Computed values

Within SevenNet-0 (machine-learned potential), Ag3H2F (space group I4/mmm, No. 139) is found to have a volume of 12.8 Å³/atom.
ε-Ag3Sn (space group Pmmn, No. 59) (+2% (001) biaxial strain) was studied in LDA (remark: doubtful), where its energy relative to the unstrained cell equals 5.573 meV/atom.
Experiment gives Zn0.75Mg0.25S (alloy, P63mc) a band gap of 3.95 eV (film, 300 K, optical transmission). Within WC, MgZn3S4 (space group Amm2) is found to have a computed band gap of 2.12 eV.
Within LDA, YAgF4 (space group P4/mmm, No. 123) is found to have a volume of 13.3 Å³/atom.
Within GGA-PBEsol, YAlO3 (space group Pnma, No. 62) (-2.4% biaxial strain in (001), no Poisson relaxation) is found to have an energy relative to the unstrained cell of 17.66 meV/atom and a mean in-plane stress, positive in tension of -12.24 GPa.
Fr2NaScBr2Cl4 (space group I4/mmm) was studied in PET-MAD-S 1.6 (machine-learned potential), where its volume equals 31.4 Å³/atom.
Within MGGAC, ordered Ba0.5Sr0.5W0.5Mo0.5O4 (space group I-4, No. 82) is found to have a hole mass (harmonic mean over directions) of 2.902 m_e.
Within GGA-PBEsol, CaZnOTe (space group P63mc, No. 186) is found to have an elastic constant C13 of 29.56 GPa, an elastic constant C33 of 78.62 GPa, an elastic constant C44 of 21.82 GPa, a Poisson's ratio (Hill average) of 0.291, a longitudinal speed of sound in a polycrystal of 4.279 km/s and a transverse speed of sound in a polycrystal of 2.325 km/s.